compound, space group, case, experiment, functional, remark, result
Cs2AgVS4, Fddd, -, volume = 30.87 Å³/atom (diffraction), r2SCAN, -, atomic volume 31.6 Å³/atom
TbIrSi, Pnma, -, -, r2SCAN, -, B0 151 GPa
Na3CuF6, R-3, -, -, r2SCAN+U, -, atomic volume 12.3 Å³/atom
(20-21)-oriented ZnScZr2N2 surface, P63/mmc, -, -, r2SCAN, perhaps lowered by a distortion, surface energy σ 1.58 J/m²
ReB3, R-3m, H_i, -, r2SCAN, -, binding energy of an extra hydrogen atom to the host lattice -0.64 eV; excess volume of the cell with one added H atom over the pristine cell 4.5 Å³; change in the cell's net magnetic moment due to a single hydrogen interstitial 0.00 μB
(0001)-oriented Lu6WO12 surface, R-3, -, -, r2SCAN, -, ionization potential (IP) 6.11 eV
(012)-oriented Hf2Zr4AgHg surface, Pmmm, -, -, r2SCAN+rVV10, -, surface energy σ 2.15 J/m²
RaSnO3, P63/mmc, -, -, r2SCAN, -, crystallographic density Dx 8.66 g/cc; E_hull (compound itself excluded from the hull) -25 meV/atom; cohesive energy Ec 5.01 eV atom⁻¹
In8Ga3AlAs12, I-4, -, -, HSE06, -, theoretical electronic band gap 0.73 eV
LuSc2Ge3, Cmcm, -, -, r2SCAN, -, G 63 GPa; modulus of elasticity in tension 154 GPa
W2Te2SeS, P21, -, -, r2SCAN+rVV10, -, net magnetic moment μ 0.00 μB/atom
Be3AlN3, R3m, -, -, r2SCAN, -, crystallographic density Dx 3.16 g/cc; E_hull (compound itself excluded from the hull) 89 meV/atom; cohesive energy Ec 5.43 eV atom⁻¹